Task: estimate the HSE06+D3 result for C8H6Se2 in P2_1/c, monoclinic (under 3 GPa).
Answer: lattice constant a 9.144 Å, lattice constant b 5.405 Å, lattice constant c 7.408 Å, density 2.562 g/cm³, mean distance to the nearest neighbour 1.211 Å and shortest distance from Se to its first shell of neighbours 1.843 Å

Q: What does r2SCAN meta-GGA give for NiPd3Ti2Ge3 in Amm2, orthorhombic (under biaxial strain of -1.5% in the (001) plane)?
A: The lattice constant a is 3.651 Å, the lattice constant b is 11.12 Å, the lattice constant c is 6.611 Å, the density is 8.557 g/cm³, the mean distance to the nearest neighbour is 2.528 Å and the shortest distance from Ni to its first shell of neighbours is 2.506 Å.

Q: What does r2SCAN meta-GGA give for TaLi2O3 in Immm, orthorhombic?
A: The lattice constant a is 2.865 Å, the lattice constant b is 4.004 Å, the lattice constant c is 9.536 Å, the density is 7.372 g/cm³ and the mean distance to the nearest neighbour is 2.011 Å.

Measurements on Cu2BaO2 (I41/amd) find a = 5.722, c = 10.064 Å (diffraction).
Task: estimate the r2SCAN meta-GGA result for Cu2BaO2 in I4_1/amd, tetragonal.
Answer: lattice constant a 5.726 Å, density 5.970 g/cm³, mean distance to the nearest neighbour 1.992 Å and longest distance from Ba to its first shell of neighbours 2.865 Å

Q: What does DFT (PBEsol) give for VNbO4 in Pmc2_1, orthorhombic?
A: The lattice constant a is 3.001 Å, the lattice constant b is 4.920 Å, the lattice constant c is 9.608 Å, the density is 4.866 g/cm³ and the mean distance to the nearest neighbour is 1.923 Å.

Task: estimate the r2SCAN meta-GGA result for SnCoLa5 in P4/mmm, tetragonal (under biaxial strain of -3.6% in the (001) plane).
Answer: lattice constant a 4.822 Å, lattice constant c 8.629 Å, density 7.218 g/cm³, mean distance to the nearest neighbour 3.057 Å, shortest distance from Co to its first shell of neighbours 2.916 Å and longest distance from Co to its first shell of neighbours 2.916 Å

Q: What does r2SCAN meta-GGA give for Ti3ZrHf4O4 in Cm, monoclinic (under biaxial strain of -1.6% in the (010) plane)?
A: The lattice constant a is 9.936 Å, the lattice constant b is 6.323 Å, the lattice constant c is 7.257 Å, the density is 10.08 g/cm³, the mean distance to the nearest neighbour is 2.185 Å and the shortest distance from O to its first shell of neighbours is 2.121 Å.

When unstrained SiC (3C, F-43m) is measured, a = 4.36 Å (298 K). When unstrained SiC (cubic, F-43m) is measured, the density is 3.2 g/cm³ (298 K).
Q: What does DFT (PBEsol) give for 3C-carborundum in F-43m, cubic (under biaxial strain of -1% in the (111) plane)?
A: The lattice constant a is 4.330 Å, the density is 3.280 g/cm³, the mean distance to the nearest neighbour is 1.872 Å, the shortest distance from C to its first shell of neighbours is 1.872 Å, the longest distance from C to its first shell of neighbours is 1.884 Å and the strain normal to the (111) plane is 0.222 %.

Q: What does DFT (PBEsol) give for PtMn3Fe2 in P-3m1, trigonal (under biaxial strain of -1.2% in the (0001) plane)?
A: The lattice constant a is 4.026 Å, the lattice constant c is 5.080 Å, the density is 10.98 g/cm³, the mean distance to the nearest neighbour is 2.450 Å, the shortest distance from Pt to its first shell of neighbours is 2.520 Å and the longest distance from Pt to its first shell of neighbours is 2.540 Å.

Q: What does r2SCAN meta-GGA give for VHf2ScC4 in P2/m, monoclinic (under biaxial strain of -4.5% in the (010) plane)?
A: The lattice constant a is 5.244 Å, the lattice constant b is 3.284 Å, the lattice constant c is 5.299 Å, the density is 9.650 g/cm³, the mean distance to the nearest neighbour is 2.126 Å and the shortest distance from C to its first shell of neighbours is 2.062 Å.

Task: estimate the r2SCAN meta-GGA result for ZnNi9Sb2 in P4/mmm, tetragonal.
Answer: lattice constant a 3.657 Å, lattice constant c 10.80 Å, density 9.622 g/cm³ and mean distance to the nearest neighbour 2.531 Å

Task: estimate the DFT (PBEsol) result for Co2Fe7 in P-3m1, trigonal (under biaxial strain of +0.5% in the (0001) plane).
Answer: lattice constant a 3.983 Å, lattice constant c 7.255 Å, density 8.478 g/cm³, mean distance to the nearest neighbour 2.409 Å, shortest distance from Co to its first shell of neighbours 2.405 Å and longest distance from Co to its first shell of neighbours 2.437 Å

Experimentally, unstrained ZnS (wurtzite, P63mc) has a density of 4.11 g/cm³ (300 K).
Q: What does r2SCAN meta-GGA give for ZnS in P3m1 (-0.8% biaxial strain in the (11-20) plane)?
A: The lattice constant a is 3.793 Å, the lattice constant c is 30.87 Å, the density is 4.178 g/cm³, the mean distance to the nearest neighbour is 2.322 Å, the shortest distance from S to its first shell of neighbours is 2.320 Å and the longest distance from S to its first shell of neighbours is 2.330 Å.

Task: estimate the r2SCAN meta-GGA result for SnCa2Se4 in Cmmm, orthorhombic.
Answer: lattice constant a 8.485 Å, lattice constant b 11.81 Å, lattice constant c 4.024 Å, density 4.239 g/cm³ and mean distance to the nearest neighbour 2.802 Å

Q: What does r2SCAN meta-GGA give for La2FeAlO6 in C2/m (+3% biaxial strain in the (001) plane)?
A: The lattice constant a is 9.733 Å, the lattice constant b is 5.611 Å, the lattice constant c is 5.485 Å, the density is 6.316 g/cm³, the mean distance to the nearest neighbour is 2.033 Å and the shortest distance from La to its first shell of neighbours is 2.393 Å.

As measured, MnB (Cmcm) has a = 3.01, b = 7.639, c = 2.942 Å (single crystal, single-crystal X-ray diffraction, on the paper's own axes). As measured, unstrained MnB (orthorhombic, Pnma) has a density of 6.36 g/cm³ (theoretical density from lattice).
Task: estimate the DFT (PBEsol) result for manganese monoboride in Cmcm, orthorhombic (under biaxial strain of -0.8% in the (010) plane).
Answer: lattice constant a 2.889 Å, lattice constant b 7.569 Å, lattice constant c 2.912 Å, density 6.857 g/cm³, mean distance to the nearest neighbour 1.959 Å and shortest distance from Mn to its first shell of neighbours 2.125 Å

Q: What does HSE06 hybrid DFT give for CoCdCsH6 in P312, trigonal (under 3 GPa)?
A: The lattice constant a is 4.689 Å, the lattice constant c is 6.055 Å, the density is 4.470 g/cm³, the mean distance to the nearest neighbour is 1.717 Å, the shortest distance from H to its first shell of neighbours is 1.529 Å and the longest distance from H to its first shell of neighbours is 1.529 Å.

When Y3GaO6 (Cmc21) is measured, a = 8.843, b = 11.098, c = 5.398 Å (powder, 295 K, X-ray diffraction, on the paper's own axes).
Task: estimate the r2SCAN meta-GGA result for Y3GaO6 in Cmc21 (at 10 GPa).
Answer: lattice constant a 8.666 Å, lattice constant b 10.86 Å, lattice constant c 5.325 Å, density 5.734 g/cm³, mean distance to the nearest neighbour 2.006 Å and shortest distance from Y to its first shell of neighbours 2.159 Å

Q: What does HSE06 hybrid DFT give for Sc2GeO4 in Fd-3m?
A: The lattice constant a is 9.034 Å, the density is 4.082 g/cm³, the mean distance to the nearest neighbour is 2.139 Å, the shortest distance from Sc to its first shell of neighbours is 2.130 Å and the longest distance from Sc to its first shell of neighbours is 2.130 Å.

Experimentally, In2Si2O7 (C2/m) has a = 6.626, b = 8.604, c = 4.707 Å (single crystal, 300 K, single-crystal X-ray diffraction, on the paper's own axes). Experimentally, unstrained In2Si2O7 (C2/m) has a density of 5112 kg/m³.
Task: estimate the HSE06 hybrid DFT result for In2Si2O7 in C2/m (-1.5% biaxial strain in the (010) plane).
Answer: lattice constant a 6.538 Å, lattice constant b 8.793 Å, lattice constant c 4.647 Å, density 5.073 g/cm³, mean distance to the nearest neighbour 1.710 Å and shortest distance from Si to its first shell of neighbours 1.602 Å

Q: What does r²SCAN+D3(BJ) give for TiTeSe2 in Pm, monoclinic (ε_[100] = +2.4%, uniaxial)?
A: The lattice constant a is 5.626 Å, the lattice constant b is 3.560 Å, the lattice constant c is 9.510 Å, the density is 5.888 g/cm³, the mean distance to the nearest neighbour is 2.572 Å and the shortest distance from Ti to its first shell of neighbours is 2.589 Å.

Experiment gives Pt (Fm-3m) a = 3.92 Å (cubic) and a density of 21.45 g/cm³ (native platinum).
Task: estimate the DFT (PBEsol) result for platinum.
Answer: lattice constant a 3.918 Å, density 21.55 g/cm³, mean distance to the nearest neighbour 2.770 Å and shortest distance from Pt to another atom 2.770 Å

Q: What does r2SCAN meta-GGA give for AuV5C2 in Immm, orthorhombic?
A: The lattice constant a is 3.124 Å, the lattice constant b is 5.438 Å, the lattice constant c is 11.01 Å, the density is 8.450 g/cm³ and the mean distance to the nearest neighbour is 2.166 Å.

Measurements on unstrained Ca2Ta2O7 (pyrochlore, Fd-3m) find a = 10.42 Å.
Task: estimate the HSE06 hybrid DFT result for calcium pyrotantalate in Fd-3m, cubic (ε_[111] = +1.6%, uniaxial).
Answer: lattice constant a 10.47 Å, density 6.407 g/cm³, mean distance to the nearest neighbour 2.053 Å, shortest distance from Ta to its first shell of neighbours 1.967 Å, longest distance from Ta to its first shell of neighbours 1.990 Å and mean transverse strain -0.320 %